Calculated properties

calcium ferrite-type In2SrO4 by HSE06 -> theoretical least direct gap 3.57 eV; vs measured: band gap = 3.8 eV (orthorhombic, powder, UV-vis diffuse reflectance)
Bi2TeSe5 in Cmcm by r²SCAN+D4 -> theoretical band gap 0.00 eV
schiavinatoite (NbBO4) by an optimally tuned hybrid (PBE-based, with a spin-orbit correction) -> theoretical excess of the least direct gap over the band gap, by the optimally tuned hybrid 0.04 eV
MgZn4S5 in P3m1 by AMSET without the carriers' screening of phonons (r²SCAN's bands fitted to HSE06's, with spin-orbit coupling) -> share of polar phonons in the pure crystal's scattering of electrons at 600 K 95 %, ratio of the best axis's peak power factor with electrons at 600 K by AMSET to the worst axis's at that doping 2.9, peak power factor with electrons at 600 K by AMSET along the best axis 3.4 μW/(cm K²), conductivity with 10¹⁹ electrons per cm³ at 600 K by AMSET 69 S/cm, mobility with 10¹⁹ electrons per cm³ at 600 K by AMSET 43 cm²/(V s)